First-principles data

We ran PET-MAD-S 1.6 (machine-learned potential) on cubic Ti$_4$C$_3$N (Pm$\bar{3}$m, cubic) (+1.5% uniaxial strain parallel to [001]) (remark: without LO-TO splitting) and found that its highest optical phonon frequency at Γ is 596 cm-1.
When rhombohedral Ni$_4$MgS$_6$ (R$\bar{3}$, rhombohedral) (-1.5% [0001] uniaxial strain, lateral dimensions fixed) is calculated with PBEsol, the theoretical E$_g$ is 0.00 eV.
We ran PBEsol+D3 on hexagonal GaS (P6$_3$/mmc, hexagonal) (initial structure: wurtzite) and found that its DOS within ~0.2 eV of E$_F$ is 0.372 states/eV per atom, its mean Fermi speed is 6.632 10⁵ m/s and its energy per atom referenced to the P63/mmc structure is 280.6 meV per atom.
We ran PBE+D3(BJ) on CdPTe3 (C2/m) and found that its volume per atom is 29.9 Å^3/atom.
We ran PET-OMat-S (machine-learned potential) on hexagonal Sn$_3$Ti$_5$ (P6$_3$/mcm, hexagonal) (-1.2% (0001) biaxial strain) and found that its volume per atom is 18.9 Å^3/atom. In experiments on unstrained Sn3Ti5 (P63/mcm), the volume is 19.13 Å³/atom (diffraction).
We ran PBE on monoclinic VPt$_2$Si (P2$_1$/m, monoclinic) and found that its DOS within ~0.2 eV of E$_F$ is 0.724 states/eV per atom.
When rhombohedral Al$_2$BaB$_2$O$_7$ (R32, rhombohedral) (+1.5% (0001) biaxial strain) is calculated with HSE06@PBE, the theoretical min. direct gap is 6.427 eV. As measured, unstrained Al2BaB2O7 (R32) has an optical gap of 6.19 eV.
When a sheet of GeSe (+3% biaxial strain in its plane) is calculated with PET-OMAD-S (machine-learned potential), the strain energy per atom is 12.91 meV per atom and the average in-plane stress (tensile positive) is 1.558 N/m.
When trigonal GaNaSSe (P3m1, trigonal) is calculated with vdW-DF-cx, the DOS within ~0.2 eV of E$_F$ is 0.578 states/eV per atom.
We ran r2SCAN on Mg2GeHgO4 (R3m) (remark: doubtful: it includes the strain energy of another functional's geometry) and found that its E$_f$ is -1.74 eV/atom.
We ran PET-OMat-S (machine-learned potential) on zinc-blende GeC (F-43m) (+1% biaxial strain in the (001) plane) and found that its volume per atom is 12.4 Å^3/atom.
When trigonal MoTaCN (P3m1, trigonal) is calculated with PET-OMat-S (machine-learned potential), the E$_f$ is -0.45 eV/atom.